Computed values

Compound	Space group	System	Theory	Computed energy gap [eV]	experiment
C14H10Al2Cl4O4	P-1, No. 2	-	DD-RSH-CAM+SOC	5.95	-
HfO3	Cmcm, No. 63	-1% biaxial strain parallel to (010)	rev-vdW-DF2	2.71	-
Ta4Pd	I4/m, No. 87	under 2.5 GPa pressure	r²SCAN	0.00	-
C10H8Br2Cl2N2Pd	P-1	-	sX-LDA	3.79	-
CsIBr2	P63/mmc	-	HSE06	3.10	-
PbGe3	P-4m2, No. 115	using the SnGe3 cell parameters	HSE06	0.00	-
Ba3Sc2Bi4	C2/m, No. 12	+1.5% biaxial strain parallel to (100)	r2SCANh	1.01	-
CsHgNO3Cl2	P6_3/mmc, No. 194	(10-10) plane strained biaxially by +1%, remaining dimensions unchanged	HSE06	4.58	unstrained CsHgNO3Cl2 (P63/mmc): band gap = 3.1 eV
MgYAg2	P6_3/mmc, No. 194	using the MgYCu2 cell parameters	r²SCAN	0.00	-
Sc4CoAu2Ga	R-3m, No. 166	-	PBEsol	0.00	-
C7H8O2S	P-1, No. 2	-	rVV10	2.49	-
TaCo2Al5	I4/mmm, No. 139	-	MS-PBEl	0.00	-
NiCuAl2	P4/mmm, No. 123	-1% biaxial strain parallel to (001)	PBEsol	0.00	-
CoPtNi2Si4	Pm	-	MS2	0.00	-
Hf3Zr3PtNi	R3	-	PBEsol	0.00	-
Ru2NiCu2Al5	Cm, No. 8	-	HSE06	0.00	-
VHfS4	I-4	spins alternating (110) planes	HSE12s	2.24	-
MgGa2Se3Te	P1, No. 1	P1 configuration, 50% heteroatomic pairs	SCAN0	3.46	-
Zr3TiO8	P-43m, No. 215	-	PBEsol+DMFT	4.88	-
TiW3Co8	P3m1, No. 156	-	PBEsol	0.00	-
GeSn8C	R3m	-	r²SCAN	0.00	-
AlGeSb	P-3m1, No. 164	using the GaGeSb cell parameters	HSE06	0.00	-
C2H6IBi	Pbca, No. 61	-	DD-PBE0+SOC	3.99	-
Hf2Pt2S3Se5	P3m1, No. 156	-	HSE06+D3(BJ)	0.80	-
Rh5Sn3	Cmmm	-1.2% biaxial strain in the (001) plane	HLE17	0.00	-
C8H9NOS	P-1, No. 2	under 1.5 GPa pressure	HSE06+D3	4.49	-
LiSr2AgO4	P4/mmm, No. 123	-	evGW@r2SCAN	3.21	-
Mg2Al2S2Se3	P-3m1	-	r2SCAN+D3(BJ)	2.05	-
Ga5Al3As8	Amm2, No. 38	-	r²SCAN	1.47	-
AgIn	Pm-3m, No. 221	-	LDA	0.00	-
C24H18N6	P-1, No. 2	under 0.5 GPa pressure	r2SCAN+D3(BJ)	0.19	-
CsAuHgO2	Cmme	-	GW (G0W0 from HSE06)	2.59	-